As measured, unstrained MgGeO3 (C2/c) has a volume of 10.88 Å³/atom (293 K, diffraction). We ran PBE on clinopyroxene MgGeO3 [C2/c, monoclinic] (ε_[001] = +3%, uniaxial) and found that its volume is 11.5 A^3/atom.

When Cd2SnGeO6 [R3, rhombohedral] (at a pressure of 4 GPa) is calculated with MACE-MPA-0 (machine-learned potential), the volume is 12.3 A^3/atom.

We ran GFN1-xTB (tight binding) on Ga3P2As [P3m1] and found that its volume is 23.0 A^3/atom.

In experiments on PbHfO3 (Pbam), the volume is 14.10 Å³/atom (100 K, diffraction). We ran PBEsol on cubic PbHfO3 [Pm-3m] and found that its volume is 14.0 A^3/atom.

We ran PET-OMAD-S (machine-learned potential) on Ta3VC2N2 [P3m1] and found that its volume is 10.4 A^3/atom.

Experimentally, unstrained LiF (Fm-3m) has a volume of 8.17 Å³/atom (diffraction). We ran WC on wurtzite LiF (under biaxial strain of -2% in the (11-20) plane) and found that its volume is 10.3 A^3/atom.

We ran CHGNet 0.3.0 (machine-learned potential) on CuCrAsI [R3m] (+3% biaxial strain in the (0001) plane) and found that its volume is 25.3 A^3/atom.

In experiments on Sn (I41/amd), the volume is 27.05 Å³/atom (diffraction). When Sn [P63/mmc, hexagonal] is calculated with GFN1-xTB (tight binding), the volume is 34.5 A^3/atom.

We ran PBEsol on TiSn3S8 [Cmmm, orthorhombic] (at a pressure of 1.5 GPa) and found that its volume is 20.8 A^3/atom.

When TaSeS [P-6m2] is calculated with PBE+D3(BJ), the volume is 20.1 A^3/atom.

In experiments on TiS (R-3m), the volume is 14.86 Å³/atom (diffraction). When TiS [P-6m2] is calculated with GFN1-xTB (tight binding), the volume is 15.7 A^3/atom.

We ran PET-OMat-S (machine-learned potential) on WSiC2 [P3m1, trigonal] and found that its volume is 11.7 A^3/atom.